First-principles data

Compound	Symmetry	System	Method	Remark	Calculated VBM–CBM gap [eV]	observed
W3Se2Te4	P-6m2	+2% biaxial strain in the (0001) plane	N12-SX	-	0.4	-
CrTi2ScO6	R3, No. 146	-	WC	doubtful	0.0	-
NbLa3O7	Cmcm, No. 63	+1.2% [001]/[100] shear strain	r²SCAN	-	3.3	unstrained NbLa3O7 (phase not stated): band gap 3.9 eV (powder)
AlHgZr2	P4/mmm, No. 123	-	PBEsol	-	0.0	-
Hg4CdSe2Te3	R3m	-	PBEsol	-	0.0	-
In2ZnGeO6	R3, No. 146	-	MN15	-	5.3	-
SrNa2Se2	P-3m1, No. 164	+2% biaxial strain parallel to (11-20), zero out-of-plane strain	r²SCAN0	-	4.2	-
AlAgSe2	Ibam, No. 72	-	HSE06	doubtful: it relaxed to a cell whose proportions differ from the given one's by over 8%	2.8	AlAgSe2 (I-42d): band gap 2.5 eV
BeCu2GeS4	I-4	-	MS2	-	1.4	-
CdCu2SiSe2Te2	C2, No. 5	-3% uniaxial strain parallel to [001]	HSE06	-	1.4	-
ZnLaGe	P6_3/mmc, No. 194	-	HSE06	-	0.0	-
ZrCaO3	I4/mcm, No. 140	-	BLYP	-	3.6	-
Pb2Sn2HgS5	Cm	+1.5% biaxial strain in the (001) plane	GLLB-SC	-	1.1	-
Pb2SnSTeSe	Cmcm	-	LDA	-	0.2	-
BiCs4AsO5	Cm, No. 8	at the lattice parameters of Cs4BiSbO5	HSE06	-	3.6	-
Co3ZrB2	P6/mmm, No. 191	-	LDA	-	0.0	-
Al4Co3Pt	Im-3m, No. 229	-	WC	-	0.0	-
Sr3Fe3Si2NbO14	P321, No. 150	120° spin configuration	HSE06	-	4.3	-
BeHgZn2Te2Se2	P1	-	GLLB-SC	-	1.8	-
GaS	R-3m, No. 166	+2% biaxial strain parallel to (10-10), zero out-of-plane strain	HSE06+D3	-	2.5	GaS (3-layer polytype, R-3m): band gap 2.55 eV (film, room-temperature photoluminescence)
Ca2GeTe4	P21/m	-	HSE06	-	0.6	-
AlInO3	R3c, No. 161	biaxially strained by -1% in the (0001) plane	evGW@r²SCAN	-	5.1	-
Cr2AgS4	Fd-3m	spins up-up-down-down	AM05	-	0.0	-
Al	P6/mmm, No. 191	-	HSE03	-	0.0	Al (phase not stated): band gap 0 eV (a metal, no gap)